Simulation summary

r2SCAN+D3(BJ) predicts that HfZr2S2Se4 (space group P3m1, #156) (at 6 GPa) (remark: without LO-TO splitting) has a highest phonon wavenumber at q = 0 (without LO–TO splitting) of 346 cm-1. DFT-HSE06 predicts that Sc3Sb2 (space group R-3m, #166) (on the lattice of Sc3Bi2) (remark: without LO-TO splitting) has a highest phonon wavenumber at q = 0 (without LO–TO splitting) of 274 cm-1. r2SCAN+D3(BJ) gives MgHgO2 (space group R-3m) (remark: without LO-TO splitting) a highest phonon wavenumber at q = 0 (without LO–TO splitting) of 690 cm-1. DFT-HSE06 gives MoPt2-type VNi2 (remark: without LO-TO splitting) a highest phonon wavenumber at q = 0 (without LO–TO splitting) of 282 cm-1. DFT-HSE06 gives quaternary Heusler MnCoNiAl (remark: without LO-TO splitting) a highest phonon wavenumber at q = 0 (without LO–TO splitting) of 319 cm-1. In the lab, ZnGeP2 (I-42d) shows a highest zone-centre phonon of 399 cm⁻¹ (optical phonon spectroscopy). DFT-r2SCAN predicts that ZnGeP2 (space group Pna21) (remark: without LO-TO splitting) has a highest phonon wavenumber at q = 0 (without LO–TO splitting) of 395 cm-1. DFT-PBEsol predicts that AuSn (space group P6/mmm, #191) (on the lattice of CuSn) (remark: without LO-TO splitting) has a highest phonon wavenumber at q = 0 (without LO–TO splitting) of 248 cm-1. DFT-PBEsol gives SrSiNb2O8 (space group C2/m) (remark: without LO-TO splitting) a highest phonon wavenumber at q = 0 (without LO–TO splitting) of 934 cm-1. PET-OMat-S (machine-learned potential) gives RbYIn2F6 (space group R3) (at 1.5 GPa) (remark: without LO-TO splitting) a highest phonon wavenumber at q = 0 (without LO–TO splitting) of 441 cm-1. DFT-r2SCAN predicts that CaB2SiO6 (space group R-3, #148) (+2% biaxial strain in the (11-20) plane, other dimensions held) (remark: without LO-TO splitting) has a highest phonon wavenumber at q = 0 (without LO–TO splitting) of 1243 cm-1. HSEsol predicts that MgLaAg2Al (space group I-4m2) (remark: without LO-TO splitting) has a highest phonon wavenumber at q = 0 (without LO–TO splitting) of 267 cm-1. SevenNet-l3i5 (machine-learned potential) predicts that Mg2Cd4TeSSe4 (space group C2/m) (-2.25% biaxial strain in the (001) plane, other dimensions held) (remark: without LO-TO splitting) has a highest phonon wavenumber at q = 0 (without LO–TO splitting) of 251 cm-1.